rVV10 gives BiIn (P4/nmm) (remark: doubtful) a mean carrier speed at the Fermi energy of 6.227 10⁵ m/s.

PET-OMat-S (machine-learned potential) gives Y₂N (R-3m) a mean atomic volume of 20.9 Å³/atom.

revTPSS predicts that Ti₂P (P-62m) has a formation enthalpy of -1.16 eV atom⁻¹.

DFT (r2SCAN) predicts that CrCo2Al (I4/mmm) has an electronic density of states near the Fermi level (within about 0.4 eV) of 0.767 states/eV per atom, a spin polarization ratio near the Fermi energy of 74.71 % and a largest atomic spin magnetic moment of 1.574 Bohr magnetons.

hybrid DFT (HSE06) predicts that RbCsGeCl₄ (I4mm) (ε_[110] = +1%, uniaxial) (remark: without LO-TO splitting) has a highest optical phonon frequency at Γ of 211 cm-1.

DFT (r2SCAN) predicts that K2PdO2 (Immm) has an average ε_∞ of 4.029 and an orientationally averaged refractive index in the long-wavelength limit of 2.007.

hybrid DFT (HSE06) gives VTi₄ZrN₆ (R3) an electronic density of states near the Fermi level (within about 0.4 eV) of 0.305 states/eV per atom.

DFT (r2SCAN) predicts that Cu₄Pd (I4/m) (ε_[001] = +1.5%, uniaxial) has an electronic density of states near the Fermi level (within about 0.2 eV) of 0.305 states/eV per atom, an elastic strain energy of 0.687 meV atom⁻¹ and a uniaxial stress σ (positive in tension) of 1.212 GPa.

DFT (PBEsol) predicts that GaCuPtIr (F-43m) has a formation enthalpy of -0.29 eV atom⁻¹.

PBE0 gives YLi₃As₂ (P-3m1) a calculated energy gap of 1.27 eV.

DFT (r2SCAN) predicts that α-InCuSe₂ (ε_[110] = -1.6%, uniaxial) has a mean atomic volume of 24.4 Å³/atom. In experiments on unstrained InCuSe2 (I-42d), the volume is 24.29 Å³/atom (diffraction).

r2SCAN-L gives NiPdO₂ (R-3m) (biaxially strained by -1% in the (0001) plane) an electronic density of states near the Fermi level (within about 0.2 eV) of 0.597 states/eV per atom, a mean carrier speed at the Fermi energy of 3.023 10⁵ m/s, an elastic strain energy of 2.370 meV atom⁻¹ and a mean in-plane stress σ_∥ (positive = tensile) of -3.201 GPa.

DFT (r2SCAN) gives In4GaSb5 (Imm2) (-1.2% biaxial strain in the (001) plane) (remark: without LO-TO splitting) a highest optical phonon frequency at Γ of 206 cm-1.

TASK predicts that BaCsBr₃ (R-3c) (remark: doubtful) has a harmonic mean of the directional hole effective masses of 2.145 m0.

DFT (PBEsol) gives Pt₂PdCoN (P4/mmm) a lowest ω_opt(Γ) (< 0 if imaginary) of -132.8 cm-1.

hybrid DFT (HSE06) predicts that MgZn2F6 (P-31m) (at 4 GPa) has a calculated energy gap of 7.11 eV.

hybrid DFT (HSE06) gives ZnAg₂Se₄ (I4₁/a) a mean atomic volume of 21.9 Å³/atom.

rev-vdW-DF2 predicts that Cu₃Li (Pm-3m) has an electronic density of states near the Fermi level (within about 0.2 eV) of 0.352 states/eV per atom.

PET-OMat-S (machine-learned potential) predicts that WCo8 (I4/mmm) has a lowest ω_opt(Γ) (< 0 if imaginary) of 128.8 cm-1.

DFT (r2SCAN) gives Sb2Al3P5 (I-4m2) (at 3 GPa) (remark: without LO-TO splitting) a highest optical phonon frequency at Γ of 475 cm-1.

HSE06+BSE gives Al₂GaN₃ (P6₃mc) a refractive index at 589 nm including excitonic effects of 2.268. When Al2GaN3 (alloy, P63mc) is measured, the refractive index is 2.174 (film, in the basal plane, prism coupling at 632.8 nm).

r2SCAN+D4 gives Be₂MgS₃ (Cc) an average ε_∞ of 4.551 and an orientationally averaged refractive index in the long-wavelength limit of 2.133.

PET-MAD-S 1.6 (machine-learned potential) gives alpha-cristobalite SiO2 (P41212) a mean atomic volume of 14.4 Å³/atom. Experiment gives it a volume of 14.36 Å³/atom (301 K, diffraction).

evGW0@r2SCAN predicts that MoWSe₄ (R3m) has a calculated energy gap of 1.47 eV. In the lab, Mo0.5W0.5Se2 (monolayer, P63/mmc) shows an optical gap of 1.57 eV (monolayer, 300 K, photoluminescence).

r2SCAN+rVV10 predicts that W₂NiCoP₄ (P-3m1) has a calculated energy gap of 0.00 eV.

DFT (r2SCAN) gives Cu₂SrSiSe₄ (I-42m) a harmonic mean of the directional hole effective masses of 0.601 m0.

DFT (r2SCAN) gives PtSbTe (Pmn2₁) a mean atomic volume of 25.1 Å³/atom.

SevenNet-0 (machine-learned potential) gives Lu2IrNi3 (R-3m) a stiffness matrix element C44 of 29.77 GPa, an isotropic Poisson ratio (VRH) of 0.370, a longitudinal acoustic velocity (polycrystalline average) of 3.789 km/s, a polycrystalline shear wave velocity of 1.721 km/s and a Debye temperature from elastic constants of 232.3 K.

DFT-LDA gives SrCd2C3N6 (C2/m) (remark: doubtful) an average electron effective mass of 0.78 m0.

hybrid DFT (HSE06) gives Ba5Sb2OTe (P4/mmm) a mean atomic volume of 38.6 Å³/atom.

PET-MAD-S 1.6 (machine-learned potential) predicts that W4SiC3 (Fmm2) has a formation enthalpy of 0.13 eV atom⁻¹.

r2SCANh gives C₃Ge₂Si (Imm2) a calculated lowest direct band-gap energy E_dir of 2.627 eV.